Remeika phase La3Co4Sn13: calculated and measured properties

Volume: calculated: DFT (r2SCAN) 22.4 Å³/atom | measured: 22.42 Å³/atom (diffraction)
Band gap: calculated: DFT (r2SCAN) 0.00 eV | measured: 0 eV (cP40 (Pr3Rh4Sn13 type), a metal, no gap)
Debye temperature: calculated: DFT (r2SCAN) 287 K | measured: 268 K (cubic skutterudite-related (Remeika phase), ceramic, calorimetric, specific heat)
Lattice constant a: calculated: DFT (PBEsol) 9.548 Å | measured: 9.636 Å (300 K, powder XRD); 9.643 Å (diffraction)